compound, space group, case, theory, bulk modulus [GPa], measured
titanium zinc boride (Ti3Zn2B5), R-3m, -, DFT (PBE), 162, -
ErMg3 intermetallic, Fm-3m, -, DFT (PBE), 41, -
GdHTe, P-6m2, -, r2SCAN meta-GGA, 71, -
CrSn2 intermetallic, C2/c, -, DFT (PBE), 52, -
Li2GeF6, P42/mnm, -, r2SCAN meta-GGA, 59, -
lanthanum bismuth titanium oxide (La2Bi2Ti3O12), Fmm2, -, r2SCAN meta-GGA, 99, -
thorium osmium silicide (Th2OsSi3), P6/mmm, -, r2SCAN meta-GGA, 137, -
potassium zinc germanide (K2ZnGe3), P6/mmm, -, r2SCAN meta-GGA, 34, -
BePbGeO4, Cm, -, r2SCAN meta-GGA, 82, -
Nd3Mg13 intermetallic, R3m, -, DFT (PBE), 36, -
CdTiB2O6, P63/m, -, r2SCAN meta-GGA, 152, -
CrBe3 intermetallic, Pm-3m, -, r2SCAN meta-GGA, 167, -
K2SrBe2F8, R-3m, -, r2SCAN meta-GGA, 50, -
L10 RhV, -, -, r2SCAN meta-GGA, 254, -
TiCr2H6, Immm, -, r2SCAN meta-GGA, 94, -
titanium iron hydride (TiFeH2), Cmmm, without spin polarization, DFT (PBE), 195, -
titanium vanadium oxide (Ti4VO5), C2/m, without spin polarization, r2SCAN meta-GGA, 210, -
rhenium platinum boride (Re3PtB5), P3m1, -, DFT (PBE), 297, -
Mn3Si, I4/mmm, -, r2SCAN meta-GGA, 151, -
copper rhodium telluride (CuRhTe), P4/nmm, -, r2SCAN+rVV10, 142, -
rubidium copper bromide (Rb3Cu4Br12), Im-3m, -, r2SCAN+rVV10, 39, -
silver mercury oxide (Ag2HgO2), P43212, -, r2SCAN+rVV10, 65, -
AlB2-type MoB2, -, -, DFT (PBE), 304, "bulk modulus 317 GPa (powder, synchrotron XRD in a diamond anvil cell to 32.1 GPa)"
Sc2Co2Pb, P4/mbm, -, r2SCAN meta-GGA, 89, -
orthorhombic GdF3, -, -, r2SCAN meta-GGA, 126, -
Gd3Si2H4, Cmmm, -, r2SCAN meta-GGA, 84, -
Re4CoOs2Ir, Amm2, -, r2SCAN meta-GGA, 390, -
lithium strontium antimonide (LiSrSb), P-6m2, without spin polarization, r2SCAN+rVV10, 35, -
LiYb2Pb, Fm-3m, -, r2SCAN meta-GGA, 36, -
lead thorium oxide (Pb2ThO4), I4/mmm, -, r2SCAN+rVV10, 53, -
magnesium molybdenum sulfide (MgMo2S4), P-1, -, r2SCAN meta-GGA, 95, -
Mn6FeRu, R-3m, -, r2SCAN meta-GGA, 112, -